Computed values

1. MnInTiTe3 (P21/m): HSE06 calculated bandgap energy 0.8 eV
2. AgAl2Se4 (I-4): HSE06 calculated bandgap energy 0.0 eV
3. ilmenite-type NiMnO3 (R-3, #148): GW (G0W0@r2SCAN) calculated bandgap energy 2.4 eV [experiment: NiMnO3 (rhombohedral, R-3): band gap = 2.2 eV (nanostructure, UV-visible absorption)]
4. Rb2NaLiS2 (Ibam, #72): HSE06 calculated bandgap energy 3.7 eV
5. Mg2Ir5ZnP2 (P4/mbm, #127): r2SCAN calculated bandgap energy 0.0 eV
6. Na2CeInTe4 (P2/m): HSE06 calculated bandgap energy 0.5 eV
7. RhIr2Pt (Pmm2): r2SCAN calculated bandgap energy 0.0 eV
8. LiCeBrCl4 (C2/m, #12): HSE06 calculated bandgap energy 1.6 eV
9. K2LiBiCl6 (P2_1/c, #14): r2SCAN+rVV10 calculated bandgap energy 4.2 eV
10. Tl3Bi2NpTe6 (C2/m, #12): HSE06 calculated bandgap energy 1.0 eV
11. BaPt2Ge2 (C2/m): r2SCAN calculated bandgap energy 0.0 eV
12. Pb3Cd3(BO3)4 (P6_3/m, #176): HSE06 calculated bandgap energy 3.8 eV
13. PtTi4S8 (C2/m): HSE06 calculated bandgap energy 0.0 eV
14. calcium ferrite-type magnesium aluminium oxide (Pnma, #62): HSE06 calculated bandgap energy 7.1 eV
15. C12H17NO4S (P2_1, #4): HSE06 calculated bandgap energy 5.2 eV
16. TiTcRhGe (F-43m): r2SCAN calculated bandgap energy 0.2 eV